First-principles data

Ga$_2$Sr$_3$As$_4$ [C2/m] | HSE06 hybrid DFT (remark: doubtful) | calculated band gap: 0.3 eV
CuAu-ordered copper indium disulfide, silicon on the indium site, 1/8 substitution | HSE06 hybrid DFT (remark: doubtful: it includes the strain energy of another functional's geometry) | substitutional energy: 1.7 eV
NiCoZrHf [Amm2] | GGA-PBEsol | ΔE$_f$: -0.4 eV atom⁻¹
W$_2$Ta$_3$C$_5$ [Immm], (001) facet, 15.5 Å thick layer | MACE-MPA-0 (machine-learned potential) | surface energy γ: 2.3 J m-2
Mo [Im-3m] | HSE06 hybrid DFT | mean atomic volume: 15 Å³ per atom; vs observed: volume 15.57 Å³/atom (diffraction)
AlCaB$_3$O$_7$ [Cmme] | DD-r²SCANH | calculated largest E$_g$ near the Fermi energy: 9.113 eV | calculated E$_{LUMO}$ − E$_{HOMO}$: 9.113 eV
InTlTe [Cmc2$_1$] | MS1 | calculated band gap: 0.0 eV
FeSnMgF$_6$ [C2] | PET-OMat-S (machine-learned potential) (remark: without LO-TO splitting) | ω$_{max}$(Γ): 419 cm⁻¹
AuTlThS$_3$ [Cmcm] | PET-OMat-S (machine-learned potential) | ΔE$_f$: -1.1 eV atom⁻¹
plutonium monoarsenide [Fm-3m] | GGA-PBEsol | net magnetization: 2.5 Bohr magnetons per atom; vs observed: saturation moment per atom 0.335 μB
BiMgO$_3$ [R3], lutetium on the magnesium site (site 2 of 2), 1/8 substitution | HSE06 hybrid DFT | substitutional energy: -2.0 eV
Mo$_2$HfN$_3$ [P6$_3$22], neutral oxygen interstitial, simulation box of 36 atoms | HSE06 hybrid DFT | density of states within about 0.4 eV of the Fermi energy: 0.236 states/eV per atom
dimagnesium silicate [Cmc2$_1$], germanium on the magnesium site (6-fold site), 1/20 substitution | optPBE-vdW | substitutional energy: 5.4 eV
CrB-type manganese monoboride, (001) facet, 8.8 Å thick layer | PBEsol+SOC | net magnetization: 1.0 Bohr magnetons per atom
ZrBa$_2$Li$_2$S$_5$ [C2/m], (010) facet, 8.0 Å thick layer | mTASK | E$_{vac}$ − E$_{VBM}$: 4.9 eV
Sn$_3$S$_5$Se, phosphorus on the sulfur site (site 2 of 2) in a sheet, 1/20 substitution | GGA-PBEsol (remark: doubtful) | vacuum work function: 6.2 eV